Task: estimate the PBEsol result for rock-salt RbCl (Fm-3m) (at 1 GPa) (remark: doubtful).
Answer: isotropically averaged linear thermal expansion coefficient (TEC) at room temperature 27.75 ×10⁻⁶ K⁻¹ and average Grüneisen parameter at room temperature 1.473
Measurements on RbCl (Fm-3m) at ambient pressure find a linear thermal expansion coefficient of 36 10⁻⁶/K (300 K). Measurements on RbCl (NaCl structure, Fm-3m) at ambient pressure find a Grüneisen parameter of 1.48 (high-temperature limit).